{"formula": "elemental sulfur", "sg": "P2_1/c, no. 14", "case": "external pressure of 4 GPa", "xc": "GLLB-SC", "calculated smallest direct gap [eV]": 3.259}
{"formula": "C6Cl2N4S2", "sg": "P2_1/c, no. 14", "xc": "rVV10", "calculated smallest direct gap [eV]": 1.093}
{"formula": "YSc3In2N6", "sg": "Amm2", "case": "-1.2% biaxial strain in the (001) plane", "xc": "AM05", "calculated smallest direct gap [eV]": 0.801}
{"formula": "SnGeSSe", "sg": "Pm", "case": "+0.75% shear strain between [100] and [001]", "xc": "HLE16", "calculated smallest direct gap [eV]": 1.206}
{"formula": "In3AlP3As", "sg": "Pm, no. 6", "case": "in the In3AlP3Sb lattice", "xc": "DFT-HSE06", "calculated smallest direct gap [eV]": 1.033}
{"formula": "Cs3MoO3H3", "sg": "R3, no. 146", "case": "uniaxially strained by +2% along [1-100], zero transverse strain", "xc": "DFT-HSE06", "calculated smallest direct gap [eV]": 4.115, "strain-induced change in total energy [meV per atom]": 0.715, "uniaxial stress σ (positive in tension) [GPa]": 0.746}
{"formula": "GaAl3SbAs3", "sg": "P3m1, no. 156", "case": "(0001) in-plane biaxial strain of +2.4%, no out-of-plane cell relaxation", "xc": "DFT-HSE06", "calculated smallest direct gap [eV]": 0.532, "strain-induced change in total energy [meV per atom]": 13.97, "mean in-plane stress σ_∥ (positive = tensile) [GPa]": 3.642}
{"formula": "ordered SnSe0.5Te0.5", "case": "2D form", "xc": "GW (G0W0 from r²SCAN)", "calculated smallest direct gap [eV]": 0.963}
{"formula": "Ag2InGaSe4", "sg": "P-3m1, no. 164", "xc": "HSEsol", "calculated smallest direct gap [eV]": 0.798, "experiment": "AgGa0.5In0.5Se2 (alloy, I-42d): band gap = 1.4 eV (optical transmission edge)"}
{"formula": "BaSr3O8", "sg": "Fmmm", "case": "-3% uniaxial strain along [001], other dimensions held", "xc": "DFT-HSE06", "calculated smallest direct gap [eV]": 4.206, "strain-induced change in total energy [meV per atom]": 10.32, "uniaxial stress σ (positive in tension) [GPa]": -7.014}
{"formula": "BaSrAg2Au2Sn2Se8", "sg": "P2, no. 3", "case": "(001)-plane biaxial strain: -1%", "xc": "DFT-r2SCAN", "calculated smallest direct gap [eV]": 0.654}
{"formula": "Ag2ZnCl4", "sg": "Aem2, no. 39", "xc": "GFN1-xTB (tight binding)", "calculated smallest direct gap [eV]": 2.889}
{"formula": "C3H20Cl2N2O5Pt", "sg": "P-1, no. 2", "case": "external pressure of 0.5 GPa", "xc": "HSE06+D3(BJ)", "calculated smallest direct gap [eV]": 3.771}
{"formula": "Mg5ZnS4Te2", "sg": "P3m1, no. 156", "xc": "CAM-B3LYP", "calculated smallest direct gap [eV]": 4.413}
{"formula": "Rb2GeClBr5", "sg": "I4mm, no. 107", "case": "(001) in-plane biaxial strain of +2.4%, no out-of-plane cell relaxation", "xc": "MGGAC", "calculated smallest direct gap [eV]": 2.086}
{"formula": "C13H10N4O5", "sg": "C2, no. 5", "xc": "PBE0", "calculated smallest direct gap [eV]": 3.703}